SevenNet-l3i5 (machine-learned potential) run on Ni2Zn2BiAs (P4mm) (remark: doubtful: it relaxed to a cell whose proportions differ from the given one's by over 8%) finished: Voigt–Reuss–Hill shear modulus = 21.27 GPa, isotropic Young's modulus in the Voigt–Reuss–Hill (VRH) scheme = 59.78 GPa, elastic constant C11 = 132.8 GPa, elastic constant C12 = 119.8 GPa, elastic constant C13 = 79.38 GPa, elastic constant C33 = 133.5 GPa
LAK run on WAg (Pm-3m) finished: density of states N(E) averaged over approximately EF ± 0.2 eV = 1.110 states/eV per atom, avg. Fermi velocity vF = 4.020 10⁵ m/s
PBE+U run on Rb3LiV2O7 (C222_1, #20) finished: net magnetic moment μ = 0.00 μB/atom
PET-OMAD-S+D3(BJ) (machine-learned potential) run on antifluorite lithium telluride finished: volume = 20.8 A^3/atom; vs experiment: volume 22.93 Å³/atom (diffraction)
PET-OMAD-S (machine-learned potential) run on Ta2S5 (C2/m, #12), P = 1 GPa finished: volume = 23.5 A^3/atom
r²SCAN+rVV10 run on L12 YPt3 (Pm-3m) finished: lowest q = 0 optical phonon frequency ν_opt (minus sign if imaginary) = 121.4 cm^-1
GLLB-SC run on Ba3ZrTi2O9 (P4mm, #99), P = 15 GPa finished: CBM effective mass = 0.79 m0
rSCAN run on CaMnN2 (P6_3/mmc, #194), AFM, alternating (0001) planes finished: max. atomic spin moment ms = 3.037 Bohr magnetons
PBE run on LiNd2AgP4 (P-4m2), on the lattice of LiNd2AgAs4 finished: max. atomic spin moment ms = 2.915 Bohr magnetons
MACE-MPA-0 (machine-learned potential) run on Mg2ZrTiO6 (Fm-3m, #225) finished: formation energy = -2.60 eV atom⁻¹
PBE run on GeTiO4 (F-43m), -4.5% biaxial strain in the (001) plane finished: volume = 22.5 A^3/atom
PET-MAD-S 1.6 (machine-learned potential) run on W3MoS12 (P4, #75) (remark: doubtful: it relaxed to a cell whose proportions differ from the given one's by over 8%; without LO-TO splitting) finished: highest-frequency Γ mode without LO–TO splitting = 540 cm^-1
r²SCAN+D3(BJ) run on MgZnO2 (Pmc2_1, #26), +2% strain applied along the [100] axis finished: lowest q = 0 optical phonon frequency ν_opt (minus sign if imaginary) = 102.8 cm^-1
PBEsol run on HfGeSi (C2/c, #15) finished: formation energy = -0.57 eV atom⁻¹
PBEsol run on LaLuO3 (P3m1), +0.8% biaxial strain in the (0001) plane finished: lattice parameter a = 3.759 angstrom, lattice constant c = 5.801 angstrom, calculated density = 8.465 g/cm^3, mean nearest-neighbour distance = 2.257 angstrom, shortest center-to-vertex distance in the O coordination polyhedron = 2.107 angstrom, longest O–neighbour distance in the first coordination sphere = 3.072 angstrom
PBEsol run on HgCd5Se5Te (Cm, #8) finished: formation energy = -0.46 eV atom⁻¹